Q: What does optB88-vdW give for RhGa3 intermetallic (No. 221)?
A: The DOS within ~0.2 eV of EF is 0.589 states/eV per atom.

Q: What does DFT (PBE) give for Al (No. 225) (6 GPa)?
A: The DOS within ~0.2 eV of EF is 0.376 states/eV per atom, the average band velocity magnitude at EF is 14.76 10⁵ m/s, the direction-averaged Drude plasma frequency is 12.40 eV and the ρ × λ (directional average) is 5.014 10⁻¹⁶ Ω m².
Experimentally, Al (Fm-3m) at ambient pressure has a plasma energy of 12.3 eV (Drude fit to optical data) and a product of resistivity and mean free path of 7.6 10⁻¹⁶ Ω m² (single crystal, by Fuchs' model, residual resistivity against thickness).

Task: estimate the DFT (PBEsol) result for tin arsenide (SnAs) (No. 225) (lattice fixed to that of SnTe).
Answer: DOS within ~0.2 eV of EF 0.541 states/eV per atom and average band velocity magnitude at EF 10.48 10⁵ m/s

Task: estimate the DFT (PBE) result for hcp Ru (No. 194) (6 GPa).
Answer: DOS within ~0.2 eV of EF 0.692 states/eV per atom and average band velocity magnitude at EF 7.652 10⁵ m/s

Q: What does DFT (PBE) give for fcc Cu (ε_biax = -2.25% in the (001) plane, all other strains zero)?
A: The DOS within ~0.2 eV of EF is 0.295 states/eV per atom, the average band velocity magnitude at EF is 11.03 10⁵ m/s, the direction-averaged Drude plasma frequency is 9.111 eV, the in-plane Drude plasma frequency is 9.101 eV, the ωp ∥ c is 9.130 eV and the ρ × λ (directional average) is 6.562 10⁻¹⁶ Ω m².
Experimentally, unstrained Cu (Fm-3m) has a plasma energy of 9.3 eV (optical constants), a plasma energy of 8.4 eV (300 K, infrared Drude fit) and a plasma energy of 9.3 eV (bulk, Drude parameter).

Q: What does DFT (PBEsol) give for Li5Sn2 (R-3m)?
A: The DOS within ~0.2 eV of EF is 0.169 states/eV per atom.

Q: What does optB88-vdW give for D022 Al3Nb (No. 139) (+1% [110] uniaxial strain)?
A: The DOS within ~0.2 eV of EF is 0.128 states/eV per atom.

Q: What does DFT (PBE) give for IrAgCu2 intermetallic (No. 123)?
A: The DOS within ~0.2 eV of EF is 0.580 states/eV per atom and the average band velocity magnitude at EF is 5.108 10⁵ m/s.

Task: estimate the optB88-vdW result for Hf2CB (No. 166) (lattice fixed to that of Hf2CN).
Answer: DOS within ~0.2 eV of EF 0.392 states/eV per atom and average band velocity magnitude at EF 6.133 10⁵ m/s

Task: estimate the DFT (PBEsol) result for rock-salt NbC (Fm-3m) (at 10 GPa).
Answer: DOS within ~0.2 eV of EF 0.349 states/eV per atom, average band velocity magnitude at EF 8.367 10⁵ m/s, direction-averaged Drude plasma frequency 7.745 eV and ρ × λ (directional average) 6.930 10⁻¹⁶ Ω m²

Q: What does r2SCAN meta-GGA give for bcc Rb?
A: The DOS within ~0.2 eV of EF is 0.826 states/eV per atom, the average band velocity magnitude at EF is 8.181 10⁵ m/s, the direction-averaged Drude plasma frequency is 3.809 eV and the ρ × λ (directional average) is 26.63 10⁻¹⁶ Ω m².
Measurements on it find a plasma energy of 3.65 eV (from optical plasma edge, core polarisation neglected).

Task: estimate the DFT-LDA result for Pt (Fm-3m) (+3% biaxial strain in the (001) plane).
Answer: DOS within ~0.2 eV of EF 1.759 states/eV per atom, average band velocity magnitude at EF 4.237 10⁵ m/s, direction-averaged Drude plasma frequency 8.826 eV, in-plane Drude plasma frequency 8.779 eV, ωp ∥ c 8.917 eV and ρ × λ (directional average) 3.567 10⁻¹⁶ Ω m²
As measured, unstrained Pt (Fm-3m) has a plasma energy of 6.6 eV (300 K, infrared Drude fit) and a plasma energy of 5.15 eV (Drude fit by eye to infrared optical constants). As measured, unstrained Pt (fcc, Fm-3m) has a plasma energy of 5.15 eV (optical).